DFT results

## BiSn₅Cu₃Au₃ (space group P3m1), +2.4% isotropic strain within the (0001) plane
DFT (r2SCAN) results
volume per atom: 22 Å³ per atom

## matlockite (PbFCl) (space group P4/nmm)
SCAN results
volume per atom: 20 Å³ per atom
measured: volume = 20.32 Å³/atom (diffraction)

## GaSb (gallium antimonide) (space group Immm)
DFT (LDA) results
volume per atom: 22 Å³ per atom

## NbTaN₂ (space group Pmm2), ordered, space group Pmm2, 50% unlike pairs
DFT (LDA) results
volume per atom: 10 Å³ per atom

## Li2TiWO6 (space group R3)
vdW-DF-cx results
volume per atom: 10 Å³ per atom

## Nb₄HfN₅ (space group I4/mmm)
DFT (PBE) results
volume per atom: 11 Å³ per atom

## Co₄GeSn (space group P6̄m2), pressure: 7.5 GPa
LAK results
volume per atom: 12 Å³ per atom

## AlIn₂ScO₆ (space group R3)
SevenNet-l3i5 (machine-learned potential) results
volume per atom: 12 Å³ per atom

## 1T-rhodium ditelluride, +2.4% isotropic strain within the (0001) plane
DFT (PBEsol) results
volume per atom: 24 Å³ per atom
measured: unstrained RhTe2 (Pa-3): volume = 22.27 Å³/atom (diffraction)

## NaYS2 (space group R-3m)
DFT (PBE) results
volume per atom: 23 Å³ per atom
measured: volume = 22.49 Å³/atom (302 K, diffraction)

## Ti₂ZrPb₃O₉ (space group P4/mmm)
DFT (r2SCAN) results
volume per atom: 13 Å³ per atom

## ScGa3Al2N6 (space group P3m1)
PET-MAD-S 1.6 (machine-learned potential) results
volume per atom: 12 Å³ per atom